When the neutral point defect Zr_Ba in tetragonal Ba2ZrHfO6 [P4/mmm] (30-atom simulation cell, with respect to the elemental phases) is calculated with GGA-PBEsol, the E_f is 3.88 eV.
We ran r2SCAN meta-GGA on the neutral point defect I_i in tetragonal TlI [I4/mmm] (+1% biaxial strain in the (001) plane, 32-atom supercell) (remark: doubtful) and found that its total magnetization of the cell is 0.500 μB and its largest single-site spin moment (m_max) is 0.133 μB.
When the neutral point defect Vac_Cl (site 2 of 3) in monoclinic Li6Cl5Br [P2/m] (24-atom supercell) is calculated with MS2, the total magnetization of the cell is 1 μB and the largest single-site spin moment (m_max) is 0.016 μB.
When the (010) monoclinic Bi2Sb2Se3Te3 surface [C2/m] (8.4-Å-thick slab) is calculated with MACE-MPA-0 (machine-learned potential), the surface energy is 0.26 J/m².
When PtNiZn2 [Pmmm] is calculated with GGA-PBEsol, the calculated band gap is 0.00 eV.
We ran DFT-LDA on the point defect Pb_Sb in rhombohedral BiSbSTe2 [R3m] (1 out of 7) (remark: doubtful: it includes the strain energy of another functional's geometry) and found that its substitutional energy is 0.03 eV.
We ran PBE+D3(BJ) on the neutral point defect Vac_W in hexagonal MoWS2Te2 [P-6m2] (-0.75% biaxial strain in the (0001) plane of the ordered structure, 24-atom supercell) and found that its average nearest-neighbor outward relaxation at the defect site is 0.041 Å and its greatest distance moved by any host atom is 0.096 Å.
We ran GGA-PBE on monoclinic K2Na5AgSe4 [Cm] and found that its electron effective mass m* is 0.19 m_0.
When the (100) tetragonal MgTaNbO6 surface [P42nm] (9.5-Å-thick slab) is calculated with GGA-PBEsol (remark: doubtful: it includes the strain energy of another functional's geometry), the surface energy is 1.20 J/m².
When InGaAl2As2Sb2 [Fmm2] is calculated with HSE06 hybrid DFT, the calculated band gap is 0.97 eV.
When the (11-20) rhombohedral ScNbCo2Sb2 surface [R3m] (4.2-Å-thick slab) is calculated with GGA-PBE, the surface energy is 1.66 J/m².
We ran DFT-LDA on the (110) tetragonal MgZnO2 surface [P4/mmm] (12.7-Å-thick slab) and found that its calculated lowest direct band-gap energy E_dir is 2.705 eV. When MgZnO2 (alloy, P63mc) is measured, the band gap is 4.5 eV (film).